| compound | symmetry | experimental value | functional | calculated bandgap [eV] |
|---|---|---|---|---|
| Ba3Si4 | Immm | - | DFT (PBE) | 0.00 |
| ThSiSe | I4/mmm | - | DFT (r2SCAN) | 0.00 |
| Tl₃AsS₃ | R3m | - | hybrid DFT (HSE06) | 1.50 |
| CdBiO₂Br | I4mm | CdBiO2Br (alloy, I4/mmm): band gap = 2.76 eV (nanostructure, diffuse reflectance) | HSE06+D3 | 2.69 |
| Ni2RhZn2 | Cmmm | - | DFT (r2SCAN) | 0.00 |
| CdNa₂SiO₄ | Pc | - | hybrid DFT (HSE06) | 4.18 |
| Y3Ni3Al3H | P-6 | - | DFT (r2SCAN) | 0.00 |
| cubic antiperovskite lithium oxychloride | - | - | evGW0 | 8.24 |
| ordered Sr₀.₂₅Ca₀.₇₅O | Cmmm | - | hybrid DFT (HSE06) | 5.06 |
| lithium aluminum disulfide (LiAlS₂) | P1 | - | hybrid DFT (HSE06) | 4.24 |
| TlAs₄O₆I | P6/mmm | - | hybrid DFT (HSE06) | 3.67 |
| SrTl₂F₄ | I4/mmm | - | hybrid DFT (HSE06) | 4.00 |
| Pt₂LuCa | Fm3̄m | - | DFT (r2SCAN) | 0.00 |
| La₃CaH₁₁ | R3m | - | TASK | 2.74 |
| Ba₅Te₂O₁₁ | C2/m | - | hybrid DFT (HSE06) | 4.16 |
| ZrAu₂Br₆ | C2/m | - | r²SCAN+rVV10 | 1.34 |